DFT results

Cs2NiF5 (P4/mmm)
functional: PBE+U
volume: 22.1 Å³ per atom

SiB2O5 (C2)
functional: hybrid DFT (HSE06)
calculated band gap: 7.76 eV

BaCu2Te2 (Pnma)
functional: hybrid DFT (HSE06)
calculated band gap: 1.28 eV

MnFePt2 (Pmmm), double counting: fixed, kelvin: 600
functional: PBEsol+DMFT at 600 K with a fixed double counting
magnetic ions' share of the states at the poorer edge of the gap by DMFT, taken as 0 if there is no gap or a wide band sets it: 0.0 %

BiOF (Pbcm)
functional: hybrid DFT (HSE06)
calculated least direct gap: 4.36 eV
density: 8.99 g/cm³
measured: BiOF (E0_1 type, P4/nmm): density 9.1 g/cm³; BiOF (P4/nmm): band gap 3.93 eV (powder, diffuse reflectance)

LaAgOSe (P4/nmm)
functional: DFT (r2SCAN)
density: 7.07 g/cm³
energy above competing phases: -46 meV/atom
cohesive energy: 5.26 eV/atom

Ba2NiTcO6 (Fm-3m)
functional: r2SCAN+U
calculated band gap: 0.00 eV

Ac2Pt3Si5 (Ibam)
functional: DFT (r2SCAN)
formation energy: -0.98 eV per atom

Ba2FeOsO6 (P-3m1)
functional: DFT (r2SCAN)
formation energy: -2.23 eV per atom

Na2PtP (P63/mmc)
functional: DFT (r2SCAN)
bulk modulus: 45 GPa

LiNiCoO4 (Imma)
functional: r2SCAN+U
net magnetic moment: 0.00 μB per atom

LiInSe2 (R-3m)
functional: r2SCAN+rVV10
density: 5.45 g/cm³
energy above competing phases: 36 meV/atom
cohesive energy: 3.41 eV/atom
measured: LiInSe2 (orthorhombic, Pna21): density 4.47 g/cm³